Task: estimate the WC result for ordered Zn0.25Hg0.75Te (P-43m).
Answer: enthalpy of formation -0.17 eV/atom

Task: estimate the EAM (force field) result for ordered W0.5Mo0.5Al5 (P312) (remark: without LO-TO splitting).
Answer: highest-frequency Γ mode without LO–TO splitting 280 cm-1

Task: estimate the HISS+SOC result for Co2NbSi2 (I4/mmm).
Answer: volume 12.2 Å^3/atom

Q: What does GFN1-xTB (tight binding) give for WC-type ZrS (-2% biaxial strain in the (10-10) plane)?
A: The volume is 19.4 Å^3/atom.
In the lab, unstrained ZrS (P4/nmm) shows a volume of 19.88 Å³/atom (diffraction).